Computed values

We ran DFT-PBEsol on Ca4NiCo3 (Pmm2) and found that its average volume per atom is 21.2 Å³ per atom. We ran GAM on NiPdPtSi₃ (Pm) (remark: doubtful: it includes the strain energy of another functional's geometry) and found that its formation energy per atom is -0.67 eV per atom. We ran DFT (LDA) on Al₂O₆SnZn (R3) (R3 ordered phase, 77% dissimilar pairs) (remark: doubtful: it includes the strain energy of another functional's geometry) and found that its formation energy per atom is -2.59 eV per atom. We ran DFT-r2SCAN on Al₆CaSc (P4/mmm) and found that its mass density is 2.809 g cm⁻³, its mean nearest-neighbor separation is 2.920 Å, its lattice parameter a is 4.184 Å, its cell parameter along the c axis is 8.340 Å and its average distance from the Al site to its 12 nearest neighbors is 2.955 Å. When Hg2SeTe (I-42m) is calculated with Stillinger-Weber (force field), the average volume per atom is 30.8 Å³ per atom. We ran PET-OMat-S (machine-learned potential) on Al₃Fe₄Mn (P4/mmm) and found that its incompressibility is 174 GPa. When Al₃O₁₂Sc₃W (R3) is calculated with DFT-r2SCAN (remark: doubtful), the hole conductivity effective mass (directional harmonic mean) is 6.486 m₀. When Co4PdPt3 (Cm) (+1.5% shear strain between [100] and [010]) is calculated with SOGGA, the density of electronic states g(E) within roughly 0.2 eV on either side of the Fermi level is 0.940 states/eV per atom, the spin polarization near EF is -69.67 % and the maximum spin magnetic moment on a single atom is 1.918 μ_B. When CoCu (Pmma) is calculated with EAM (force field), the Voigt–Reuss–Hill shear modulus is 61.56 GPa, the VRH-averaged elastic modulus E is 161.7 GPa, the VRH Poisson's ratio is 0.313, the aggregate compressional wave velocity VP is 5.053 km/s, the polycrystalline transverse sound velocity is 2.635 km/s and the Debye temperature derived from elastic moduli is 389.2 K. When Mg₃N₄W (C2/m) is calculated with MACE-MPA-0 (machine-learned potential), the incompressibility is 79 GPa. When AgVO3 (R-3) is calculated with DFT (LDA), the formation energy per atom is -2.08 eV per atom. When YAl2GaN4 (Cmmm) (on the lattice of ScAl2GaN4) is calculated with DFT-r2SCAN, the calculated bandgap energy is 2.48 eV. We ran DFT (LDA) on FePdS₂ (P-6m2) and found that its density of electronic states g(E) within roughly 0.2 eV on either side of the Fermi level is 0.819 states/eV per atom, its Fermi-surface average of vF is 2.906 10⁵ m/s and its maximum spin magnetic moment on a single atom is 0.000 μ_B. When Ni₂Sc₂Zn (Immm) is calculated with DFT-r2SCAN, the average volume per atom is 15.7 Å³ per atom. When Ni2MnSb (Fm-3m) is measured, the saturation moment per atom is 0.925 μB (low-temperature magnetization). When Ni2MnSb (Pm-3m) is calculated with DFT-PBEsol, the magnetic moment is 1.05 μB per atom. We ran DFT-HSE06 on AgAl₃ (P6₃/mmc) and found that its average volume per atom is 18.3 Å³ per atom.